compound, space group, system, lab value, functional, result
ordered PbSn₀.₅Ge₀.₅, P-4m2, "-3% uniaxial strain along [110], other dimensions held", -, DFT (PBEsol), density of states within about 0.2 eV of the Fermi energy 0.189 states/eV per atom; average Fermi velocity 6.974 10⁵ m/s; strain energy Es 5.295 meV atom⁻¹; longitudinal stress in uniaxial tension (+) or compression (−) -1.581 GPa
D019 Ti3Sn, P63/mmc, -, -, r2SCAN meta-GGA, density of states within about 0.2 eV of the Fermi energy 0.996 states/eV per atom
stishovite (silica), P4₂/mnm, -, "optical gap 8.75 eV (single crystal, 290 K, optical absorption threshold)", PBEsol0, calculated E_gap 7.9 eV
t-zirconium dioxide, -, -4.5% biaxial strain in the (100) plane, "unstrained ZrO2 (tetragonal, P42/nmc): band gap 5.8 eV", DFT-LDA, calculated E_gap 3.6 eV
ordered Sn₀.₅Ge₀.₅, Pmma, +2.25% shear strain between [100] and [010], -, GFN1-xTB (tight binding), strain energy Es 0.878 meV atom⁻¹; shear stress σs 0.427 GPa
Pt2GeSi, P21/m, -, -, DFT (PBE), formation energy from the elements -0.5 eV/atom
ordered PbS₀.₅Se₀.₅, Pmn2₁, -, -, rev-vdW-DF2, atomic volume 28 Å^3/atom
GaAl₂P₃, P3m1, -, -, DFT (PBEsol), stiffness matrix element C33 168.8 GPa; stiffness matrix element C44 42.16 GPa; ν_VRH 0.265; Vickers hardness (empirical model) 7.235 GPa; longitudinal wave velocity of the polycrystalline aggregate 7.136 km/s; polycrystalline transverse sound velocity 4.034 km/s
ScIn₂AlN₄, P4mm, +2.4% uniaxial strain along [110], -, PET-OMAD-S (machine-learned potential), strain energy Es 4.563 meV atom⁻¹; longitudinal stress in uniaxial tension (+) or compression (−) 5.133 GPa
RuCoNi2Ge4, Pm, +1.5% biaxial strain in the (001) plane, -, MACE-MPA-0 (machine-learned potential), atomic volume 14 Å^3/atom
dimanganese arsenide, P-62m, on the lattice of Mn2P, -, DFT (PBE), mean nearest-neighbour distance 2.325 angstrom; mean As-site bond distance (CN = 9) 2.378 angstrom
tin tetrabromide, P2₁/c, +2.25% shear strain between [010] and [001], -, r2SCAN+D3(BJ), calculated E_gap 3.0 eV
Ca2HfZrS6, R3, at 8 GPa, -, B3LYP, calculated E_gap 2.7 eV
Rb₅AgTe₃, P-62m, at 1 GPa, -, r2SCAN meta-GGA, me* 0.28 m0
FeB-type TiSi, Pnma, at 2.5 GPa, -, DFT (PBEsol), density of states within about 0.2 eV of the Fermi energy 0.291 states/eV per atom
lithium formate monohydrate (LiCH₃O₃), -, -1% biaxial strain in the (001) plane, -, PBE+D3(BJ), strain component in the direction normal to (001) 0.793 %
MgSnO₂, Pm, -, -, PBE+D3(BJ), bulk elastic modulus 39 GPa
YScInAlO₆, R3, +1.5% uniaxial strain along [1-100], -, DFT (PBE), me* 0.45 m0
GaIn₂AlO₆, R3, -, -, r2SCAN meta-GGA, directionally averaged hole effective mass (harmonic mean) 1.905 m0
TiSi2O6, C222, P2 order with 67% unlike pairs, -, PBE+U, calculated E_gap 4.3 eV
niobium dioxide, P4₂/mnm, on the lattice of VO2, -, DFT (PBEsol), density of states within about 0.2 eV of the Fermi energy 0.482 states/eV per atom
HfMoN₂, P-6m2, -, -, DFT (PBEsol), lowest zone-center optical phonon frequency (negative if imaginary) 156.6 1/cm
ordered Sb₂S₁.₅Se₁.₅, Pm, +2.4% biaxial strain in the (001) plane, -, PBE+D3(BJ), lattice parameter a 11.40 angstrom; unit-cell parameter b 4.009 angstrom; lattice parameter c 11.17 angstrom; ρ 5.338 g cm⁻³; mean nearest-neighbour distance 2.605 angstrom; minimum first-shell distance around Sb 2.486 angstrom
Ti3NbAl2C2, P-3m1, P-3m1 order with 17% unlike pairs, -, DFT (PBE), density of states within about 0.4 eV of the Fermi energy 0.364 states/eV per atom